First-principles data

crystal & space group & case & functional & average volume per atom [Å³/atom] & observed \\
\hline
Rh$_{10}$GeAs$_4$ & R$\bar{3}$m, #166 & - & r2SCAN meta-GGA & 15.4 & - \\
Ho$_4$Pd$_{10}$Ga$_{21}$ & C2/m, #12 & - & r2SCAN meta-GGA & 16.8 & - \\
Cs$_2$CuAuBr$_6$ & I4/mmm, #139 & - & r²SCAN+rVV10 & 31.4 & - \\
BaIn$_6$Sn & P4/mmm, #123 & - & r2SCAN meta-GGA & 30.3 & - \\
CuHg$_2$BSe$_4$ & I$\bar{4}$, #82 & - & HSEsol & 21.7 & - \\
Hf$_{24}$ZrSi$_7$O$_{64}$ & P$\bar{4}$2m, #111 & - & r2SCAN meta-GGA & 10.6 & - \\
SrNiO$_3$ & Pm$\bar{3}$m, #221 & - & r2SCAN meta-GGA & 10.9 & - \\
BaV$_3$O$_8$ & P2$_1$/m, #11 & - & HSE06 hybrid DFT & 13.6 & - \\
SrMn$_2$(PO$_4$)$_2$ & P$\bar{1}$, #2 & - & r²SCAN+U & 13.2 & - \\
ZrPtSn & F$\bar{4}$3m, #216 & - & r2SCAN meta-GGA & 21.6 & - \\
MnP-type NiSi & - & - & DFT (PBEsol) & 11.8 & volume = 12.09 Å³/atom (diffraction) \\
Cs2LiAsO4 & Cmc21 & - & r2SCAN meta-GGA & 18.8 & volume = 18.69 Å³/atom (diffraction) \\
PaAl$_3$ & P6$_3$/mmc, #194 & - & r2SCAN meta-GGA & 19.4 & - \\
LuAl$_3$C$_3$ & P6$_3$/mmc, #194 & - & r²SCANh & 12.1 & - \\
AgHg$_2$InS$_4$ & Cm, #8 & - & r2SCAN meta-GGA & 25.4 & - \\
PbGd$_2$O$_2$ & I4/mmm, #139 & - & r2SCAN meta-GGA & 21.3 & - \\
(NH$_4$)$_2$Mg$_3$(SO$_4$)$_3$(OH)$_2$·2H$_2$O & Cmc2$_1$, #36 & - & r²SCAN+rVV10 & 8.6 & volume = 8.91 Å³/atom (296 K, diffraction) \\
Hf$_3$Cd$_3$O & Fd$\bar{3}$m, #227 & - & r²SCAN+rVV10 & 17.7 & - \\
kesterite Cu2ZnGeS4 & I-4 & - & r2SCAN meta-GGA & 18.6 & - \\
Tb$_2$Ir$_2$Sn & C2/c, #15 & - & r2SCAN meta-GGA & 21.6 & - \\
Cu$_7$Au & Fm$\bar{3}$m, #225 & - & r2SCAN meta-GGA & 12.3 & - \\
TlAg$_7$(P$_2$O$_7$)$_4$ & P1, #1 & - & r2SCAN meta-GGA & 12.7 & - \\
LiCuO & I4/mmm, #139 & - & r2SCAN meta-GGA & 11.2 & volume = 11.50 Å³/atom (diffraction) \\
MgAg$_{15}$ & P4/mmm, #123 & nonmagnetic calculation & r2SCAN meta-GGA & 17.3 & - \\